Computed values

| formula | symmetry | case | functional | remark | calculated band gap [eV] | expt. |
|---|---|---|---|---|---|---|
| chalcopyrite copper indium disulfide | I-42d, tetragonal | biaxially strained by +3% in the (001) plane, cell otherwise fixed | GW (G0W0@HSE06) | - | 0.90 | unstrained CuInS2 (chalcopyrite, I-42d): band gap 1.55 eV (direct) |
| PbZnAg2S4 | I-4, tetragonal | - | DFT-r2SCAN | doubtful: the gap is so narrow that the bands may be crossed or inverted | 0.03 | - |
| ordered AlAs0.75Sb0.25 | P-4m2, tetragonal | - | DFT-HSE06 | - | 1.68 | - |
| PdK2O3 | C2/m, monoclinic | - | DD-RSH-CAM | - | 3.29 | - |
| gallium(III) antimonide | - | biaxially strained by +2% in the (001) plane, cell otherwise fixed | M06-SX | - | 0.62 | unstrained GaSb (zincblende, F-43m): band gap 0.81 eV (4 K) |
| Ga3As2Sb | Pmn21, orthorhombic | at the lattice parameters of Al3As2Sb | DFT-HSE06 | - | 0.54 | - |
| AlIn2As3 | P63mc, hexagonal | - | evGW0@r²SCAN | - | 1.11 | - |
| CrCoCu2O4 | C2/m, monoclinic | (001)-plane biaxial strain: -1.2% | HISS | - | 3.42 | - |
| AuPtZr2 | P4/mmm, tetragonal | - | DFT-PBEsol | - | 0.00 | - |
| PtAgCsF6 | P312, trigonal | - | DFT-HSE06 | - | 4.26 | - |
| Ba6MgZnSe8 | R32 | - | DFT-HSE06 | - | 2.67 | - |
| RbLiCdO2 | C2/m | - | r²SCANh | - | 2.46 | - |
| AlY3O | Pm-3m, cubic | - | DFT-PBEsol | - | 0.00 | - |
| silver tantalate | C2/m, monoclinic | - | DFT (LDA) | - | 1.74 | - |
| low-pressure magnesium boronitride | - | (0001)-plane biaxial strain: +1.5% | r²SCAN+rVV10 | - | 1.59 | - |
| ordered Ba0.8Ca0.2S | R-3m, rhombohedral | - | r²SCANh | - | 3.07 | - |